At the r2SCAN level, a Ga dopant on a Si site in B20 NiSi (P2<sub>1</sub>3, cubic) (doped with 12.5% gallium) shows a lattice parameter along the a axis of 4.477 Å, a doped-site bond distance d<sub>avg</sub>, averaged over the 7 nearest neighbours of 2.460 Å and a relative variation of the volume per atom of 0.853 %.
According to r2SCAN, MnGa2S3Te (P1) has a lattice parameter along the a axis of 5.555 Å, a cell length b of 5.758 Å and a c-axis lattice parameter of 6.504 Å.
At the r2SCAN level, a N dopant on a P site (site 1 of 3) in Ga<sub>4</sub>P<sub>3</sub>As (Cc, monoclinic) (sublattice concentration 1/12) shows a lattice parameter along the a axis of 7.684 Å, a cell length b of 13.31 Å, a c-axis lattice parameter of 7.394 Å, a doped-site bond distance d<sub>avg</sub>, averaged over the 4 nearest neighbours of 2.084 Å and a relative variation of the volume per atom of -3.123 %.
At the r2SCAN level, Ta<sub>4</sub>Mo<sub>5</sub> (I4/mmm, tetragonal) shows a lattice parameter along the a axis of 9.666 Å and a c-axis lattice parameter of 3.198 Å.
According to r2SCAN, LaOs<sub>2</sub>Cu<sub>2</sub>C (P4/mmm, tetragonal) has a lattice parameter along the a axis of 4.032 Å, a c-axis lattice parameter of 5.693 Å, a crystal density of 11.81 g/cm³, an average nearest-neighbour interatomic distance of 2.282 Å and a mean bond length at the Cu site for 5-fold coordination of 2.563 Å.
According to r2SCAN, a Sc dopant on a Ba site (20-fold site) in β-K2SO4-type Ba<sub>2</sub>SiO<sub>4</sub> (sublattice concentration 1/8) has a lattice parameter along the a axis of 7.521 Å, a cell length b of 5.711 Å, a c-axis lattice parameter of 10.52 Å, a mean separation between the doped site and its nearest neighbour (NN) of 2.027 Å and a relative variation of the volume per atom of 0.961 %.
At the PBEsol level, Ba substituting for La in MgLa2Si2 (P4/mbm) (1 in 12) shows a lattice parameter along the a axis of 7.452 Å, a c-axis lattice parameter of 4.475 Å, a doped-site bond distance d<sub>avg</sub>, averaged over the 15 nearest neighbours of 3.547 Å and a relative variation of the volume per atom of 1.432 %.
When LaPO4 (P21/c) is measured, a = 6.839, b = 7.075, c = 6.508 Å (monazite, P21/n setting, powder XRD, on the paper's own axes). At the r2SCAN level, monoclinic LaPO<sub>4</sub> shows a lattice parameter along the a axis of 6.511 Å, a cell length b of 7.098 Å and a c-axis lattice parameter of 8.299 Å.
According to r2SCAN, TiSi2C3 (Cm) has a lattice parameter along the a axis of 16.64 Å, a cell length b of 3.169 Å and a c-axis lattice parameter of 5.101 Å.
According to r2SCAN, a Ge dopant on an As site (site 4 of 6) in In<sub>3</sub>Ga<sub>2</sub>AlAs<sub>6</sub> (Pm, monoclinic) (sublattice concentration 1/24) has a lattice parameter along the a axis of 7.195 Å, a cell length b of 4.154 Å, a c-axis lattice parameter of 10.26 Å, a doped-site bond distance d<sub>avg</sub>, averaged over the 4 nearest neighbours of 2.525 Å and a relative variation of the volume per atom of 0.002 %.
At the r2SCAN level, In<sub>2</sub>Sn (C2/m, monoclinic) shows a lattice parameter along the a axis of 10.40 Å, a cell length b of 4.642 Å, a c-axis lattice parameter of 6.768 Å, a crystal density of 7.203 g/cm³, an average nearest-neighbour interatomic distance of 3.221 Å and a conventional unit-cell parameter β of 100.7 °.
At the r2SCAN level, Ti5Si3N (P63/mcm) shows a lattice parameter along the a axis of 7.401 Å and a c-axis lattice parameter of 5.152 Å.